DFT results

crystal & symmetry & case & experimental value & method & calculated energy band gap [eV] \\
\hline
rhombohedral Pd8PtLa3 & R-3m, No. 166 & - & - & HSE & 0.00 \\
orthorhombic MgCa2Te3 & Immm, No. 71 & - & - & HSE & 2.41 \\
tetragonal Bi2Lu2Cs2S & I4/mmm, No. 139 & +2.4% uniaxial strain along [100] & - & HSE & 0.00 \\
tetragonal Mg2GeO4 & I-42d, No. 122 & - & Mg2GeO4 (spinel, Fd-3m): optical gap = 5.1 eV (film, spectroscopic ellipsometry) & HSE & 5.17 \\
monoclinic RbSeO2F & P21/m, No. 11 & - & - & HSE03 & 4.91 \\
PdAuIn & I4mm & - & - & HSE & 0.00 \\
monoclinic BaTeF6 & C2, No. 5 & - & - & HSE12s & 6.11 \\
trigonal SnIrBaO6 & P312, No. 149 & - & - & HSE & 1.34 \\
CoNi3Ge2Si2 & Amm2 & - & - & HSE & 0.00 \\
X2-Y2SiO5 & - & -1% biaxial strain in the (001) plane & unstrained Y2SiO5 (C2/c): optical gap = 6.69 eV (8 K) & HSE & 6.58 \\
tetragonal In2CaSb & P4/mmm, No. 123 & on the lattice of CaIn2Bi & - & sX-LDA & 0.00 \\
tetragonal CoFeRu4Sc6 & P4/mmm, No. 123 & +1% uniaxial strain along [100] & - & GGA-PBEsol & 0.00 \\